Calculated properties

1. Tl2PbI4 [C2/m, #12]: DFT (PBEsol) calculated lowest direct band-gap energy E_dir 1.700 eV
2. RbAgTiF6 [P312, #149], fixed KAgTiF6 cell: hybrid DFT (HSE06) calculated lowest direct band-gap energy E_dir 4.844 eV
3. LiTiRhPb [F-43m, #216]: DD-r2SCANH calculated lowest direct band-gap energy E_dir 1.758 eV
4. Ca3Sn2PbTe6 [C2/m, #12]: evGW0@r2SCAN calculated lowest direct band-gap energy E_dir 0.743 eV
5. Mg3ZnO4 [Pmmm, #47], +2.4% isotropic strain within the (001) plane: r2SCAN+D3(BJ) calculated lowest direct band-gap energy E_dir 4.055 eV
6. GaS [R-3m], +3.38% shear strain between [1-100] and [0001]: N12-SX calculated lowest direct band-gap energy E_dir 2.765 eV [experiment: GaS (3-layer polytype, R-3m): band gap = 2.55 eV (film, room-temperature photoluminescence)]
7. B2NP [P-4m2, #115], -1% isotropic strain within the (001) plane: hybrid DFT (HSE06) calculated lowest direct band-gap energy E_dir 1.455 eV
8. Zn2SeTe [R3m]: r2SCAN0 calculated lowest direct band-gap energy E_dir 2.488 eV [experiment: ZnSe0.5Te0.5 (alloy, F-43m): band gap = 2.3 eV]